Simulation summary

Cr₃WSb₈ (P422)
functional: MACE-MPA-0 (machine-learned potential)
bulk modulus B0: 65 GPa

In₄N₃As (Pmm2)
functional: HSE06 hybrid DFT
enthalpy of formation: 0.1 eV atom⁻¹

KAlSi (P6̄m2)
functional: RPA@r²SCAN
enthalpy of formation: -0.1 eV atom⁻¹

Al₄N₃P (P4̄3m)
functional: DFT (PBEsol)
Hill-averaged shear modulus GH: 82.40 GPa
E_Hill: 210.0 GPa
elastic stiffness constant C11: 223.9 GPa
elastic stiffness constant C12: 120.6 GPa
elastic stiffness constant C44: 112.7 GPa
VRH Poisson's ratio: 0.274

Sb2Al2PAs3 (R3m)
functional: BEEF-vdW
average volume per atom: 28 A^3/atom

In₂GaAlAs₄ (I4̄2m)
functional: PET-MAD-S 1.6 (machine-learned potential)
average volume per atom: 26 A^3/atom

SnSiO4 (Pmn21)
functional: r2SCAN meta-GGA
lowest optical-branch frequency at the BZ center (negative for an imaginary mode): 129.2 cm-1
lattice thermal conductivity at 300 K, averaged over x, y and z: 15.85 W m-1 K-1
lattice thermal conductivity (κxx + κyy + κzz)/3 at 300 K with one isotope per element: 16.23 W m-1 K-1

Ti₂Mo₂GeSi (P4mm)
functional: HISS
average volume per atom: 15 A^3/atom

Ba₂CaPbTe₄ (P2/m)
functional: r2SCAN meta-GGA
low-frequency dielectric constant: 19

TaZr₂W₂Mo (Amm2)
functional: DFT (PBEsol)
polycrystalline longitudinal sound velocity: 4.430 km s⁻¹
vt (polycrystal): 2.003 km s⁻¹
Debye temperature from elastic constants: 258.9 K

VMo3 (Fm-3m)
functional: r2SCAN meta-GGA
electron mean free path at 300 K: 16.03 nm

indium sulfide (C2/m)
functional: r²SCAN+D3(BJ)
remark: without LO-TO splitting
maximum zone-center phonon frequency (no LO-TO splitting): 371 cm-1
experimental value: In2S3 (tetragonal defect spinel, I41/amd): highest zone-centre phonon 367 cm⁻¹ (Raman scattering)

LaCo₂SiAs (I4mm)
functional: mBEEF
remark: doubtful: it includes the strain energy of another functional's geometry
enthalpy of formation: -0.8 eV atom⁻¹

PbHg₂ZnTe₄ (Pmm2)
functional: optB86b-vdW
average volume per atom: 36 A^3/atom

BaCuSnGe₂ (I4mm)
functional: SevenNet-0 (machine-learned potential)
enthalpy of formation: -0.4 eV atom⁻¹

GaAlIn2N4 (Pc)
functional: r²SCAN+D3(BJ)-ATM
average volume per atom: 13 A^3/atom

TiPdSi (P6̄m2), same cell size and shape as ScPdSi
functional: DFT (PBEsol)
mean density of states in a window of roughly ±0.4 eV centred on EF: 0.692 states/eV per atom

Li₂BaCaSb₂ (P3̄m1)
functional: DFT (PBEsol)
remark: doubtful: it relaxed to a cell whose proportions differ from the given one's by over 8%
average volume per atom: 27 A^3/atom

TaPO₅ (P4/nmm)
functional: PET-OMAD-S (machine-learned potential)
average volume per atom: 12 A^3/atom
experimental value: TaPO5 (P21/c): volume 14.08 Å³/atom (diffraction)

Ti3Mo3Ge2Si (P-62m), +1% uniaxial strain along [0001]
functional: r2SCAN meta-GGA
mean ε_trans: -0.261 %

RbZnSb (P-6m2)
functional: r2SCAN meta-GGA
direction-averaged hole mass mh (harmonic mean): 0.140 m_0

GaAl₂P₃ (Cmc2₁)
functional: B3LYP
theoretical VBM–CBM gap: 3.0 eV

MoRuIrO6 (P3m1), +1% biaxial strain in the (0001) plane
functional: r²SCAN+SOC
net magnetic moment μ: 0.2 μB per atom

CaCu₂As₂ (P3̄m1)
functional: BEEF-vdW
mean density of states in a window of roughly ±0.2 eV centred on EF: 0.663 states/eV per atom

SrLaZn₂Sb₂ (P3̄m1)
functional: OFR2
remark: doubtful: it includes the strain energy of another functional's geometry
enthalpy of formation: -0.8 eV atom⁻¹

CsKNa3H5 (Cm)
functional: r2SCAN meta-GGA
enthalpy of formation: -0.2 eV atom⁻¹

Sn3SiO8 (Cmmm)
functional: DFT (PBEsol)
bulk modulus B0: 212 GPa

Ba₂Al₂O₅ (C2/m)
functional: r²SCAN+D3(BJ)
theoretical Eg (direct): 4.738 eV

CsO₄I (F4̄3m)
functional: DFT-LDA
average volume per atom: 22 A^3/atom
experimental value: CsO4I (Pnma): volume 21.20 Å³/atom (diffraction)

rock-salt vanadium carbide (Fm3̄m)
functional: r2SCAN meta-GGA
average volume per atom: 9 A^3/atom
experimental value: volume 9.14 Å³/atom (diffraction)

Al₂Se₅ (C2/m)
functional: rVV10
average volume per atom: 26 A^3/atom

Ba3Lu4O9 (R3), +0.75% uniaxial strain along [1-100]
functional: PET-OMat-S (machine-learned potential)
average volume per atom: 16 A^3/atom
experimental value: unstrained Ba3Lu4O9 (R3): volume 16.24 Å³/atom (diffraction)